Crystal & Space group & System & experiment & Functional & V/N [Å^3/atom] \\
\hline
zinc-blende mercury(II) selenide & No. 216 & - & volume 28.15 Å³/atom (diffraction) & GGA-PBEsol & 29.0 \\
NaZn2 & P6/mmm & at 8 GPa & - & PW91 & 15.9 \\
LiCaSb & P4/nmm & - & - & PET-OMat-S+D3(BJ) (machine-learned potential) & 23.7 \\
Mg3ZnS4 & No. 221 & (001)-plane biaxial strain: -1.5% & - & RPBE & 17.7 \\